First-principles data

When InGa$_{7}$Se$_{6}$S$_{2}$ in P3m1 (at 1 GPa) is calculated with r²SCAN+D3(BJ), the average volume per atom is 23.6 Å3/atom.
We ran DFT-PBEsol on Co$_{2}$AgGa$_{2}$ in P$\bar{3}$m1 and found that its average volume per atom is 14.1 Å3/atom.
When VPtS$_{2}$Se$_{2}$ in P3m1 is calculated with r²SCAN+D3(BJ), the average volume per atom is 19.7 Å3/atom.
We ran TM on Au$_{3}$NbTe$_{4}$ in P$\bar{4}$3m and found that its average volume per atom is 29.3 Å3/atom.
When LaIrP in I4$_{1}$md is calculated with DFT-PBEsol, the average volume per atom is 20.1 Å3/atom.
We ran DFT-r2SCAN on BaCdPt$_{2}$In in F222 and found that its average volume per atom is 24.0 Å3/atom.
We ran DFT-PBEsol on Ta$_{3}$NbN$_{4}$O$_{4}$ in P1 and found that its average volume per atom is 10.6 Å3/atom.
We ran LAK on Ta$_{4}$SnC$_{2}$P in P$\bar{6}$m2 and found that its average volume per atom is 15.0 Å3/atom.
When Y$_{2}$NiZnC in P4/mmm is calculated with optB86b-vdW, the average volume per atom is 17.9 Å3/atom.
When CrSe$_{2}$ in Cmcm is calculated with r²SCAN+rVV10, the average volume per atom is 19.2 Å3/atom.
Measurements on Ni2CuSn (Fm-3m) find a volume of 13.05 Å³/atom (diffraction). We ran DFT (LDA) on Ni$_{2}$CuSn in I4/mmm and found that its average volume per atom is 12.4 Å3/atom.
We ran DFT-HSE06 on ScTaAu$_{8}$ in P4/m and found that its average volume per atom is 17.4 Å3/atom.